* NaN3 in R-3m: SCAN+rVV10 volume per atom 13.7 Å^3/atom
* Mg2Zn3Se4Te in Imm2: SevenNet-0 (machine-learned potential) bulk modulus 48 GPa
* Co₈Pd in I4/mmm, tetragonal, +3% equibiaxial strain in (001), other strain components zero: HSE (remark: doubtful: it relaxed to a cell whose proportions differ from the given one's by over 8%) calculated electronic band gap 0.00 eV
* Pd₂ScAg₂ in C2/m, monoclinic: PET-MAD-S 1.6 (machine-learned potential) bulk modulus 114 GPa
* Pt₂Sn₂S₆TeSe in Cm, monoclinic: DFT-LDA (remark: doubtful: it includes the strain energy of another functional's geometry) formation enthalpy -0.48 eV atom⁻¹
* Zn₂La₂Ba in Cmmm, orthorhombic, lattice parameters set to BaCa₂Zn₂ values: GGA-PBEsol lowest zone-center optical phonon frequency (negative if imaginary) -26.82 cm-1
* BaTe in P63/mmc: PET-OMat-S (machine-learned potential) volume per atom 44.3 Å^3/atom [measured: BaTe (Fm-3m): volume = 42.62 Å³/atom (diffraction)]
* LiAgAl2Se3Te in P1: r²SCAN (remark: without LO-TO splitting) highest optical phonon frequency at Γ 364 cm-1